First-principles data

Q: What does DFT (PBEsol) give for a tetragonal LaNiBP(100) slab (#129) (6.0-Å-thick slab)?
A: The density of states within about 0.2 eV of the Fermi level is 0.577 states/eV per atom.

Experimentally, Rb2SnI6 (Fm-3m) has a volume of 43.36 Å³/atom (diffraction).
Q: What does revTPSS give for cubic Rb₂SnI₆ (#225)?
A: The volume is 45 Å³ per atom.

Q: What does HSE06 hybrid DFT give for a hexagonal Ge₃Si(10-10) slab (#186) (film thickness: 3.4 Å, termination: H)?
A: The electron affinity is 2.8 eV.

Q: What does DFT (PBEsol) give for a monoclinic TaWSi₄(100) slab (#12) (12.0-Å-thick slab)?
A: The surface energy is 2.5 J/m².

Task: estimate the LAK result for a rhombohedral KBiS₂(11-20) slab (#166) (10.2-Å-thick slab).
Answer: electron affinity 3.0 eV

Q: What does DFT (PBEsol) give for a B1 LaSb(110) slab (11.4-Å-thick slab)?
A: The density of states within about 0.2 eV of the Fermi level is 0.397 states/eV per atom.

Q: What does DFT (PBE) give for a neutral native Hf interstitial in tetragonal HfZrO₄ (#88) (24-atom supercell, referenced to the pure elements)?
A: The formation energy is 3.4 eV.

Q: What does TPSS give for C substituting for N (site 2 of 3) in Hf3Ti2N5 (R-3m) (20% C)?
A: The density of states within about 0.4 eV of the Fermi level is 0.359 states/eV per atom.

Q: What does r2SCAN meta-GGA give for trigonal WSiC₂ (#156)?
A: The density of states within about 0.4 eV of the Fermi level is 0.278 states/eV per atom.

Q: What does HSE06@PBE give for a sheet of 1T-PtS₂ (1-layer)?
A: The ionization energy is 7.0 eV.

Q: What does HSE06@PBE give for orthorhombic Sn₂S₃Se (#44)?
A: The theoretical widest gap near the Fermi level is 1.472 eV and the theoretical gap between filled and empty levels is 1.472 eV.

Q: What does PBEsol+D3(BJ) give for an orthorhombic CdZnO₂(100) slab (#31) (6.8-Å-thick slab)?
A: The theoretical smallest direct gap is 1.123 eV.

Q: What does DFT-LDA give for a sheet of monoclinic Sb₆STe₈ (#12) (N = 2 layers)?
A: The electron effective mass is 0.09 electron masses.

Q: What does RPBE give for cubic Cd₄S₃O (#221)?
A: The formation energy is -0.4 eV per atom.

Q: What does DFT (PBE) give for Y replacing Cd in tetragonal CaCdF₄ (#123) (1 in every 4 substituted)?
A: The lattice constant a is 3.942 Å, the lattice constant c is 5.552 Å, the mean distance from the doped site to its 8 nearest neighbours is 2.288 Å and the change in volume per atom is 3.392 %.

Q: What does DFT (PBEsol) give for monoclinic ScGaInN₃ (#6) (remark: doubtful)?
A: The hole mass (harmonic mean over directions) is 0.636 m_e.